Computed values

cubic IrNi [Pm3̄m]; HSE12 (remark: doubtful: a missing or small moment may come from starting with too little spin, or none; without LO-TO splitting); highest phonon wavenumber at q = 0 (without LO–TO splitting): 267 cm^-1
rhombohedral BiH₄P₃Ra₄ [R3m]; DFT (r2SCAN) (remark: without LO-TO splitting); highest phonon wavenumber at q = 0 (without LO–TO splitting): 2212 cm^-1
MoW3Te8 [P-6m2]; DFT-LDA; atomic volume: 27.2 Å^3/atom
trigonal Mn₂O₆Y [P3̄1m]; DFT (PBEsol); speed of sound (shear waves, polycrystal): 3.697 km/s; Debye characteristic temperature from elastic data: 554.9 K
monoclinic AsCo₂S₂Sb [P2₁]; PET-OMat-S+D3(BJ) (machine-learned potential); atomic volume: 15.1 Å^3/atom
tetragonal CuInRu [P4/nmm]; hybrid DFT (HSE06); electronic DOS in a window of about ±0.2 eV centered on the Fermi energy: 0.418 states/eV per atom
rhombohedral BaBrO₆RbSr [R3m]; DFT (PBEsol); modulus of rigidity (Hill average): 27.73 GPa; Young's modulus (Voigt–Reuss–Hill average): 71.00 GPa; Poisson's ratio from the Hill-averaged bulk and shear moduli: 0.280; polycrystalline longitudinal sound velocity: 4.356 km/s; speed of sound (shear waves, polycrystal): 2.407 km/s; Debye characteristic temperature from elastic data: 311.3 K
SrGeSb2O8 [C2/m]; DFT (PBEsol); calculated lowest direct bandgap: 1.820 eV
trigonal ordered Ga₀.₂₅Al₀.₇₅P₀.₇₅Sb₀.₂₅ [P3m1]; DFT (r2SCAN); wavenumber of the lowest-lying optical phonon at the Brillouin zone centre (negative if imaginary): 55.32 cm^-1
tetragonal BeGeSb₂ [I4̄2d]; PET-OMAD-S (machine-learned potential); bulk modulus: 54 GPa
trigonal C₂HfN₂V₃ [P3m1], at the lattice parameters of HfTa₃C₂N₂; hybrid DFT (HSE06); calculated band gap: 0.00 eV
monoclinic RhV [P2/m]; hybrid DFT (HSE06); wavenumber of the lowest-lying optical phonon at the Brillouin zone centre (negative if imaginary): 125.3 cm^-1
tetragonal AlCaCoSi₂ [I4̄m2]; MACE-MPA-0 (machine-learned potential); atomic volume: 16.3 Å^3/atom
hexagonal InNV₂ [P6₃/mmc]; rev-vdW-DF2; atomic volume: 13.1 Å^3/atom
tetragonal FNa₃O₄ [I4/mmm]; SevenNet-l3i5 (machine-learned potential); atomic volume: 12.4 Å^3/atom
trigonal ordered PtSe₁.₅Te₀.₅ [P3m1]; vdW-DF-cx; electronic DOS in a window of about ±0.2 eV centered on the Fermi energy: 0.323 states/eV per atom
stannite CdCu₂SiTe₄ [I4̄2m], (001)-plane biaxial strain: +0.5%; PET-OMAD-S (machine-learned potential); atomic volume: 27.6 Å^3/atom
hexagonal In₂IrMg₄Pd [P6̄m2]; optB88-vdW (remark: doubtful: it includes the strain energy of another functional's geometry); heat of formation: -0.39 eV/atom
C40 CrSi₂, (0001)-plane biaxial strain: -1%; DFT (PBEsol); atomic volume: 11.4 Å^3/atom [measured: unstrained CrSi2 (P6422): volume 12.02 Å³/atom (diffraction)]
NaCaLaH6 [P3]; hybrid DFT (HSE06); calculated band gap: 4.15 eV
tetragonal AuCuY₁₀ [I4/mmm]; PET-OMat-S (machine-learned potential); heat of formation: -0.16 eV/atom
tetragonal HfPdZr₂ [P4/mmm]; HISS; electronic DOS in a window of about ±0.2 eV centered on the Fermi energy: 0.839 states/eV per atom
Zr3S4Te2 [P3m1], -2% biaxial strain in the (0001) plane; r²SCAN+D3(BJ); εzz (z normal to the (0001) plane): 0.897 %
tialite (Al₂O₅Ti), (100) biaxial strain, ε∥ = +1.5%, ε⊥ = 0; DFT (PBEsol); static relative permittivity: 17.0
TiAl3Co4 [Im-3m]; EAM (force field); highest zone-center phonon frequency of the computed cell: 339.2 cm^-1; formation energy referenced to the Pm3̄m phases of TiCo and AlCo: 9.200 meV per atom
monoclinic ordered In₀.₂₅Al₀.₇₅N [Pm], (010) biaxial strain, ε∥ = +2%, ε⊥ = 0; DD-RSH-CAM; calculated lowest direct bandgap: 3.483 eV
monoclinic F₈InPt₂ [C2/m]; PET-OMat-S (machine-learned potential); atomic volume: 16.3 Å^3/atom
orthorhombic IrMoRu₅W [Amm2]; PBEsol+DMFT; largest persistent d-electron local moment in the paramagnet: 0.098 Bohr magnetons; largest equal-time local magnetic moment of any d shell: 1.771 Bohr magnetons; mass enhancement m*/m: 1.139
MgLuCu3Ag [R3m]; DFT (r2SCAN); atomic volume: 16.1 Å^3/atom
orthorhombic CuLa₂LiSi₂ [Amm2]; BEEF-vdW; electronic DOS in a window of about ±0.4 eV centered on the Fermi energy: 0.358 states/eV per atom
2H-BaNiO₃ [P6₃/mmc], uniaxial strain ε = -1% along [0001]; r²SCAN+rVV10; atomic volume: 12.9 Å^3/atom [measured: unstrained BaNiO3 (P63/mmc): volume 13.20 Å³/atom (diffraction)]
PtPd2Si4 [R-3m], at 3 GPa; MACE-MPA-0 (machine-learned potential) (remark: without LO-TO splitting); highest phonon wavenumber at q = 0 (without LO–TO splitting): 346 cm^-1